First-principles data

With EAM (force field), we obtain for TaW6 (R-3m) an elastic stiffness coefficient c44 of 138.8 GPa, a ν (Hill average) of 0.289, a v_L (polycrystal) of 5.046 km s⁻¹, a transverse sound velocity v_t of the polycrystalline aggregate of 2.747 km s⁻¹ and a Debye temperature from elastic constants of 361.3 K. With HSE06, we obtain for the scandium aluminum nitride ScAlN2 (I41/amd, no. 141) a calculated band gap of 2.09 eV. With r2SCAN, we obtain for the copper silicide Cu3Si2 (R-3m, no. 166) (+3.38% shear strain between [0001] and [1-100]) (remark: without LO-TO splitting) a highest-frequency Γ mode without LO–TO splitting of 344 cm⁻¹. Calculations on Au2GeSSe2 (Imm2, no. 44) with HSE06 yield a volume per atom of 24.1 Å³/atom. Calculations on D019 MoIr3 with LDA yield an electronic density of states near the Fermi level (within about 0.2 eV) of 0.571 states/eV per atom. Calculations on the manganese telluride MnTe (Cmc21, no. 36) (+0.8% uniaxial strain along [100]) with PBE0-1/3 yield a volume per atom of 32.7 Å³/atom. As measured, unstrained MnTe (P63/mmc) has a volume of 25.25 Å³/atom (diffraction). With r2SCAN, we obtain for InAl2BN4 (P-42m, no. 111) (+1% biaxial strain in the (001) plane) a relative change in the (001) interplanar spacing of -1.004 %. Calculations on La2SeO5 (Aem2, no. 39) with SevenNet-l3i5+D3(BJ) (machine-learned potential) (remark: without LO-TO splitting) yield a highest-frequency Γ mode without LO–TO splitting of 789 cm⁻¹. With PET-OMAD-S (machine-learned potential), we obtain for intermetallic BaAgZn2Ga (Imm2, no. 44) (at 3 GPa) (remark: without LO-TO splitting) a highest-frequency Γ mode without LO–TO splitting of 192 cm⁻¹. Calculations on 2H-Ag with BEEF-vdW yield an electronic density of states near the Fermi level (within about 0.4 eV) of 0.280 states/eV per atom, an ω_max(Γ) of the simulation cell of 151.1 cm⁻¹, a Drude ħω_p (rms average over x, y and z) of 8.863 eV, an intraband plasma energy for polarisation parallel to the basal plane of 8.860 eV, a Drude ħω_p (c-axis component) of 8.870 eV and a mean ρ_0 × λ over crystal directions of 8.850 10⁻¹⁶ Ω m². Experimentally, Ag (Fm-3m) has a plasma energy of 9 eV and a plasma energy of 9.1 eV (Drude model parameter). Experimentally, Ag (phase not stated) has a plasma energy of 9.01 eV (Drude fit to measurements, epsilon infinity taken as 1). Calculations on intermetallic Ba2Mg2Al (C2/m, no. 12) with PET-OMat-S (machine-learned potential) yield an ω_max(Γ) of the simulation cell of 255.1 cm⁻¹. Calculations on PNO (I212121, no. 24) (+1% biaxial strain in the (010) plane) with r2SCAN (remark: without LO-TO splitting) yield a highest-frequency Γ mode without LO–TO splitting of 1300 cm⁻¹. Calculations on BaLuO6Br (P312, no. 149) (at 6 GPa) with LDA yield a volume per atom of 14.1 Å³/atom. Calculations on Rb4KAgTe2H2 (I4/mmm) with r2SCAN+rVV10 (remark: doubtful: the cell and its end members may not have kept one structure) yield a ΔH_mix relative to Rb2KTeH (P4/mmm) and Rb2AgTeH (P4/mmm) of -47.01 meV per atom. Calculations on intermetallic NbV3Au2 (P-1, no. 2) with r2SCAN yield a volume per atom of 15.5 Å³/atom. Calculations on the magnesium mercury sulfide MgHgS2 (P3m1, no. 156) with HSE06 yield a formation enthalpy of -0.91 eV/atom. With PET-OMat-S (machine-learned potential), we obtain for half-Heusler HfIrBi (F-43m) a formation enthalpy of -0.58 eV/atom. With PBEsol, we obtain for SbGa3Se4Te2 (Cm) a volume per atom of 28.3 Å³/atom. With MACE-MPA-0 (machine-learned potential), we obtain for intermetallic CaAu2AgZn2 (P-3m1, no. 164) (-1% biaxial strain in the (0001) plane) a strain energy per atom of 1.612 meV per atom and an average in-plane normal stress (+ tensile, − compressive) of -1.308 GPa. Calculations on the strontium hafnium oxide SrHfO3 (Cmcm, no. 63) with r2SCAN yield a calculated direct band gap of 4.600 eV. When SrHfO3 (Pnma) is measured, the band gap is 6.1 eV (film, spectroscopic ellipsometry). Calculations on Li2CdSiSe4 (I-4, no. 82) (-2.4% uniaxial strain along [100], other dimensions held) with r2SCAN yield a lowest ω_opt(Γ) (< 0 if imaginary) of 57.21 cm⁻¹. Calculations on GePb2Si2C4Sn (P1, no. 1) (+0.5% uniaxial strain along [001]) with HSE06 yield a calculated band gap of 1.14 eV. Calculations on the sodium tin hydride NaSnH (P21/m, no. 11) with MS2 (remark: doubtful: the gap is so narrow that the bands may be crossed or inverted) yield a calculated band gap of 0.09 eV. Calculations on chalcopyrite ZnSiN2 (+2% biaxial strain in the (110) plane) with PBEsol yield a strain energy per atom of 10.90 meV per atom and an average in-plane normal stress (+ tensile, − compressive) of 8.375 GPa. Calculations on Sr2Ru4Si3Ge (Amm2) with vdW-DF2 yield an electronic density of states near the Fermi level (within about 0.4 eV) of 0.457 states/eV per atom and a ΔH_mix relative to SrRu2Ge2 (I4/mmm) and SrRu2Si2 (I4/mmm) of -2.974 meV per atom. With PBEsol, we obtain for CaRu2SiGe (I4mm, no. 107) a calculated band gap of 0.00 eV. Calculations on ZrHf2S2Se4 (C2/m, no. 12) with HSE06 yield a calculated direct band gap of 1.408 eV and a reciprocal of the direction-averaged inverse hole effective mass of 0.290 m_0. Calculations on the tantalum silicide Ta2Si (I4/mcm, no. 140) (+2.4% biaxial strain in the (110) plane) with PBEsol yield a lowest ω_opt(Γ) (< 0 if imaginary) of 93.35 cm⁻¹. Calculations on Fr2Li3IBr4 (Cm, no. 8) with HSE06 (remark: doubtful: it includes the strain energy of another functional's geometry) yield a ΔH_mix relative to Fr2Li3I5 (C2/m) and Fr2Li3Br5 (C2/m) of 3.343 meV per atom. Calculations on GeSi3C3Sn (R3m, no. 160) with r2SCAN+SOC yield a formation enthalpy of 0.35 eV/atom. With PBEsol, we obtain for La2PtCu (Amm2) (-2.4% biaxial strain in the (100) plane) a volume per atom of 23.8 Å³/atom. With PET-OMat-S (machine-learned potential), we obtain for the cadmium mercury zinc selenide CdHg3ZnSe5 (R3m, no. 160) a volume per atom of 29.2 Å³/atom.